* Al<sub>2</sub>Ni<sub>3</sub>AgHf<sub>2</sub> [No. 115]: DFT (PBEsol) V/N 15 Å³/atom
* ZnCu<sub>2</sub>Sr<sub>2</sub> [No. 71]: DFT (PBEsol) V/N 24 Å³/atom
* body-centered cubic Mo, biaxial ε<sub>∥</sub> = +0.8%, (110) plane: DFT-LDA V/N 15 Å³/atom; vs experiment: unstrained Mo (Im-3m): volume = 15.58 Å³/atom (diffraction)
* WCdBa<sub>2</sub>O<sub>6</sub> [No. 87], pressure: 6 GPa: r2SCAN+D3(BJ)-ATM V/N 14 Å³/atom
* Ag<sub>3</sub>Cu<sub>3</sub>Mo<sub>2</sub> [No. 38]: r2SCAN meta-GGA V/N 15 Å³/atom
* cuprite (Cu<sub>2</sub>O), pressure: 8 GPa: HSE06 hybrid DFT V/N 12 Å³/atom; vs experiment: Cu2O (Pn-3m) at ambient pressure: volume = 12.97 Å³/atom (diffraction)
* Ru2NiAl3 [P-3m1], +4.5% biaxial strain in the (0001) plane: HSE06 hybrid DFT V/N 13 Å³/atom
* V<sub>3</sub>Ba<sub>2</sub>O<sub>9</sub> [No. 4]: HSEsol V/N 14 Å³/atom; vs experiment: volume = 14.70 Å³/atom (diffraction)
* Ir<sub>2</sub>ZrHfCa [No. 119]: HSE12s V/N 22 Å³/atom
* InRbC<sub>2</sub>O<sub>6</sub> [No. 148]: DFT (PBEsol) V/N 14 Å³/atom
* Hg<sub>3</sub>Zn<sub>2</sub>MgS<sub>5</sub>Se [No. 8]: DFT-LDA V/N 23 Å³/atom
* KIF<sub>6</sub> [No. 148]: r2SCAN+D3(BJ)-ATM V/N 15 Å³/atom